Calculations on TiSiO4 (Cmmm) with DFT (LDA) yield a lattice constant a of 6.189 Å, a lattice constant b of 6.239 Å and a lattice constant c of 2.764 Å.
Calculations on Ga_B in B1 Ni2 (I4/mcm) (12.5% Ga doping) with DFT (r2SCAN) yield a lattice constant a of 5.023 Å, a lattice constant c of 4.271 Å, a mean distance from the doped site to its 10 nearest neighbours of 2.288 Å and a change in volume per atom of 5.250 %.
Calculations on C1 Mo1 N1 Nb1 (P3m1) with DFT (PBE) yield a lattice constant a of 2.967 Å and a lattice constant c of 5.526 Å.
Calculations on O_N (site 2 of 3) in C1 N3 Nb1 Ti3 (R3m) (8.33% O doping) with DFT (PBE) yield a lattice constant a of 3.053 Å, a lattice constant c of 29.96 Å, a mean distance from the doped site to its 6 nearest neighbours of 2.220 Å and a change in volume per atom of 0.302 %.
With DFT (PBEsol), we obtain for NbP (I41md) a lattice constant a of 3.321 Å, a lattice constant c of 11.27 Å, a density of 6.623 g/cm³, a mean distance to the nearest neighbour of 2.516 Å and a mean distance from Nb to its 6 nearest neighbours of 2.521 Å. Experimentally, NbP (I41md) has a = 3.332 Å and a density of 6.5 g/cm³ (tetragonal, 298 K).
With DFT (r2SCAN), we obtain for Ga_Pb in rocksalt PbSe (Fm3̄m) (substitution level 1/16) a lattice constant a of 6.144 Å, a mean distance from the doped site to its 6 nearest neighbours of 2.937 Å and a change in volume per atom of -1.662 %.
Calculations on Nb1 S2 Se2 Ta1 (P3m1) with PBE+D3(BJ) yield a lattice constant a of 3.360 Å and a lattice constant c of 23.92 Å.
With DFT (r2SCAN), we obtain for Au substituting for Ag in B11 ZrAg (P4/nmm) (1 in 16) a lattice constant a of 3.487 Å, a lattice constant c of 6.575 Å, a mean distance from the doped site to its 14 nearest neighbours of 3.128 Å and a change in volume per atom of -0.067 %.
Calculations on Ba1 O6 Pb1 Zr2 (P4/mmm) with DFT (PBEsol) yield a lattice constant a of 4.164 Å, a lattice constant c of 8.323 Å, a density of 7.168 g/cm³, a mean distance to the nearest neighbour of 2.249 Å and a mean distance from Zr to its 6 nearest neighbours of 2.082 Å.
With DFT (PBEsol), we obtain for Al1 O6 Y3 (Cm) a lattice constant a of 13.20 Å, a lattice constant b of 3.457 Å, a lattice constant c of 6.097 Å, a density of 4.658 g/cm³, a mean distance to the nearest neighbour of 2.010 Å and a β of the conventional cell of 92.96 °.
With DFT (PBE), we obtain for O4 Ti1 W1 (I4̄m2) a lattice constant a of 3.933 Å, a lattice constant c of 8.706 Å, a density of 7.291 g/cm³, a mean distance to the nearest neighbour of 1.969 Å and a shortest distance between two atoms of 1.968 Å.
With DFT (PBE), we obtain for Pb_In in delafossite CuInO₂ (R3̄m) (substitution level 1/7) a lattice constant a of 3.409 Å, a lattice constant c of 17.52 Å, a mean distance from the doped site to its 6 nearest neighbours of 2.411 Å and a change in volume per atom of 3.267 %.
With DFT (PBEsol), we obtain for Al1 Ga1 O3 (R3m) a lattice constant a of 3.087 Å and a lattice constant c of 35.27 Å.
With DFT (PBEsol), we obtain for Cl6 Rb2 Sb1 (Fm3̄m) a lattice constant a of 10.08 Å, a density of 3.279 g/cm³, a mean distance to the nearest neighbour of 2.744 Å and a shortest distance between two atoms of 2.509 Å. As measured, it has a = 10.14 Å (293 K, diffraction).
With DFT (PBE), we obtain for Al substituting for Ge (site 2 of 4) in Ge4Si (C2/m) (1 in 24) a lattice constant a of 6.996 Å, a lattice constant b of 4.044 Å, a lattice constant c of 16.56 Å, a mean distance from the doped site to its 4 nearest neighbours of 2.475 Å and a change in volume per atom of 0.196 %.
With DFT (PBEsol), we obtain for As_Ge in C1 Ge1 Si4 (P3m1) (1 in every 4, with -2% equibiaxial strain parallel to (0001) in the ordered crystal's frame) a lattice constant a of 3.540 Å, a lattice constant c of 9.128 Å, a mean distance from the doped site to its 4 nearest neighbours of 2.342 Å and a change in volume per atom of -0.261 %.
Calculations on S_Se (next to 6 W) in B1 Se1 Ti1 W1 (P6̄m2) (substitution level 1/8) with DFT (PBEsol) yield a lattice constant a of 3.294 Å, a lattice constant c of 11.57 Å, a mean distance from the doped site to its 6 nearest neighbours of 2.502 Å and a change in volume per atom of -0.856 %.
Calculations on As24 Ga19 Ge1 In4 (P3m1) with DFT (r2SCAN) yield a lattice constant a of 8.126 Å and a lattice constant c of 20.04 Å.
With DFT (PBEsol), we obtain for Mg3 S1 Se1 Te1 (P3m1) a lattice constant a of 4.236 Å, a lattice constant c of 10.45 Å, a density of 3.184 g/cm³, a mean distance to the nearest neighbour of 2.545 Å and a shortest distance between two atoms of 2.444 Å.
Calculations on Al substituting for Zn in MgZnO2 (Pmc21) (1 in 8) with DFT (PBEsol) yield a lattice constant a of 3.269 Å, a lattice constant b of 5.611 Å, a lattice constant c of 5.169 Å, a mean distance from the doped site to its 4 nearest neighbours of 1.802 Å and a change in volume per atom of 0.213 %.
Calculations on Pb_In in Al1 In1 P1 Sb1 (Pmm2) (substitution level 1/8) with DFT (PBE) yield a lattice constant a of 4.240 Å, a lattice constant b of 4.365 Å, a lattice constant c of 6.123 Å, a mean distance from the doped site to its 4 nearest neighbours of 2.854 Å and a change in volume per atom of 1.311 %.
Calculations on a slab cut parallel to the (100) plane of Fe3 Mn2 (approximately 10 Å thick, {211} in cubic notation) with DFT (LDA) yield a lattice constant a of 2.400 Å, a lattice constant b of 5.888 Å, a mean distance to the nearest neighbour of 2.301 Å and a height between the outermost atoms of 9.367 Å.
Calculations on Au2 P2 Pb1 (Cmcm) with DFT (r2SCAN) yield a lattice constant a of 3.278 Å, a lattice constant b of 11.45 Å and a lattice constant c of 11.25 Å. Measurements on it find a = 3.236, b = 11.371, c = 11.218 Å (diffraction, on the paper's own axes).
With DFT (PBE), we obtain for R8 Ge (R-3) a lattice constant a of 10.02 Å and a lattice constant c of 5.971 Å.
With DFT (r2SCAN), we obtain for an isolated sheet of Br2 Ni1 a lattice constant a of 3.665 Å and a height between the outermost atoms of 2.835 Å.
Calculations on hexagonal InGaO₃ (P6₃/mmc) with DFT (PBEsol) yield a lattice constant a of 3.325 Å and a lattice constant c of 12.04 Å. Experiment gives it a = 3.31, c = 12.039 Å (diffraction).
With DFT (PBEsol), we obtain for A15 Ti₃Ir (Pm3̄n) a lattice constant a of 4.951 Å. In the lab, it shows a = 5.008 Å (polycrystal, 295 K, powder XRD).
Calculations on Al_Mn in Cr2 Mn1 S4 (I4₁/amd) (substitution level 1/4) with DFT (PBE) yield a lattice constant a of 7.094 Å, a lattice constant c of 10.02 Å, a mean distance from the doped site to its 4 nearest neighbours of 2.304 Å and a change in volume per atom of -0.434 %.
Calculations on 2H-GaP with DFT (PBE) yield a lattice constant a of 3.880 Å and a lattice constant c of 6.394 Å. When GaP (P63mc) is measured, a = 3.842, c = 6.335 Å (nanostructure, synchrotron X-ray diffraction).
With DFT (PBE), we obtain for Sn_In in CuPt-ordered In₀.₅Ga₀.₅As (14.3% tin-substituted, +0.8% equibiaxial strain in (0001) ∥ cubic {111}) a lattice constant a of 4.257 Å, a lattice constant c of 20.78 Å, a mean distance from the doped site to its 4 nearest neighbours of 2.669 Å and a change in volume per atom of 0.593 %.
With DFT (PBEsol), we obtain for Ag substituting for Zn in K4ZnP2 (R-3m) (under +3% of biaxial strain in the (0001) plane (on the ordered crystal's own axes), 1 in 4) a lattice constant a of 5.745 Å, a lattice constant c of 25.89 Å, a mean distance from the doped site to its 2 nearest neighbours of 2.333 Å and a change in volume per atom of 0.900 %.
With PBE+D3(BJ), we obtain for Br substituting for Se (2-fold site) in Sb2Se3 (Pnma) (1 in 24) a lattice constant a of 11.62 Å, a lattice constant b of 4.029 Å, a lattice constant c of 11.33 Å, a mean distance from the doped site to its 2 nearest neighbours of 2.924 Å and a change in volume per atom of 0.779 %.